Simulation summary

[HSE06+D3(BJ)] Bi2Sb2SSeTe4 [Cm], +1% uniaxial strain along [001]: calculated smallest direct gap = 0.773 eV
[DFT (PBEsol)] V2PdO6 [P-1], keeping the CuV2O6 lattice (remark: without LO-TO splitting): highest zone-center phonon = 932 cm⁻¹
[r2SCAN meta-GGA] MnCr3Hf2 [R-3m], [11-20] axis strained uniaxially by +2.4%: mean transverse strain = -0.763 %
[PET-OMat-S (machine-learned potential)] AuTiZr2 [P4/mmm], +0.8% biaxial strain parallel to (100): energy relative to the unstrained cell = 1.466 meV/atom, mean in-plane stress, positive in tension = 1.454 GPa
[PET-OMAD-S (machine-learned potential)] A15 Cr3Ge, -3% biaxial strain parallel to (001), zero out-of-plane strain: lowest optical phonon at the zone centre (negative if imaginary) = 167.6 cm⁻¹
[HSE06 hybrid DFT] TiZrAs [I4/mmm], P = 15 GPa (remark: without LO-TO splitting): highest zone-center phonon = 412 cm⁻¹
[r2SCAN meta-GGA] Ca4Po3Te [Pm-3m], +3.6% biaxial strain in the (001) plane: static dielectric constant = 15.1
[optB88-vdW] RuRh4Al5 [P4/mmm]: density of states within about 0.2 eV of the Fermi level = 0.244 states/eV per atom
[DFT (PBEsol)] ZnAuZrHf [P4mm]: elastic Debye temperature = 192.1 K
[r2SCAN meta-GGA] HfSiO4 [I41/amd], +1.5% shear strain between [110] and [001] (remark: without LO-TO splitting): highest zone-center phonon = 1033 cm⁻¹; vs experiment: unstrained HfSiO4 (I41/amd): highest zone-centre phonon = 1022 cm⁻¹ (powder, Raman spectroscopy)
[DFT-LDA] Mo2Si [P4/nmm]: density of states within about 0.2 eV of the Fermi level = 0.745 states/eV per atom
[DFT (PBEsol)] VAg3Te4 [P-43m], -2% biaxial strain parallel to (110) (remark: without LO-TO splitting): highest zone-center phonon = 258 cm⁻¹
[N12-SX] Ge3Si2C [I-4m2] (remark: doubtful): calculated band gap = 0.33 eV
[HSE06 hybrid DFT] AgSbSe3 [Cmcm]: volume = 25.3 Å³ per atom
[DFT (PBEsol)] CoB [Cmcm], +1.12% shear strain between [010] and [100]: lowest optical phonon at the zone centre (negative if imaginary) = 202.7 cm⁻¹
[LDA (VWN)] Al2AsSb [I-42d]: calculated smallest direct gap = 1.199 eV
[r2SCAN meta-GGA] Cd3PbSe2S2 [C2]: formation energy = -0.69 eV per atom
[mBEEF] CuPt-ordered AlGaAs2 [R3m]: calculated smallest direct gap = 1.322 eV
[HSE06 hybrid DFT] Ca3MgCu2 [P4/mmm], +1% biaxial strain in the (100) plane, other dimensions held (remark: without LO-TO splitting): highest zone-center phonon = 189 cm⁻¹
[DFT (PBEsol)] HfPd5 [Cmmm]: formation energy = -0.63 eV per atom
[DFT (PBEsol)] Ca6Te2Se3 [C2/m] (remark: without LO-TO splitting): highest zone-center phonon = 234 cm⁻¹
[DFT (PBEsol)] Rh6MgSi4 [P-6m2]: bulk modulus = 216 GPa
[PET-OMAD-S (machine-learned potential)] Al3Ga2InP6 [P3m1]: lowest optical phonon at the zone centre (negative if imaginary) = 39.92 cm⁻¹
[r2SCAN+rVV10] L10 MnNi [P4/mmm]: magnetic moment = 0.00 μB per atom